Simulation summary

formula & symmetry & system & functional & remark & ω$_{max}$(Γ) [1/cm] & experiment \\
\hline
LaRhGe$_{3}$ & I4mm & on the lattice of LaCoGe3 & PET-OMAD-S (machine-learned potential) & without LO-TO splitting & 291 & unstrained LaRhGe3 (body-centred tetragonal, non-centrosymmetric, I4mm): highest zone-centre phonon = 267.1 cm⁻¹ (single crystal, 10 K, Raman scattering) \\